DFT results

Calculations on Sn2Si3CGe4 in R3m with DFT-PBEsol yield an atomic volume of 22 Å³ per atom.
Calculations on cementite-type Pd3P (uniaxial [010] strain of -1.6%) with PET-OMAD-S (machine-learned potential) yield an atomic volume of 14 Å³ per atom. Measurements on unstrained Pd3P (Pnma) find a volume of 14.35 Å³/atom (diffraction).
With MACE-MPA-0 (machine-learned potential), we obtain for strontium hafnium titanium oxide (Sr2HfTiO6) in P4/mmm, #123 (+1.5% biaxial strain parallel to (001)) an atomic volume of 14 Å³ per atom.
With PBE+D3(BJ), we obtain for In3TeSeS in Cm (at 4.5 GPa) an atomic volume of 27 Å³ per atom.
With PBE+D3(BJ), we obtain for NbBiAs2Cl2 in P-6m2, #187 an atomic volume of 22 Å³ per atom.
With SevenNet-0 (machine-learned potential), we obtain for HfZrTi2O8 in I-4 an atomic volume of 11 Å³ per atom.
Calculations on barium iron niobium oxide (Ba2FeNbO6) in P4/mmm, #123 (+3% biaxial strain parallel to (001)) with CHGNet 0.3.0 (machine-learned potential) yield an atomic volume of 14 Å³ per atom.
With EAM (force field), we obtain for intermetallic Cu4PtNi2Al in R-3m, #166 an atomic volume of 12 Å³ per atom.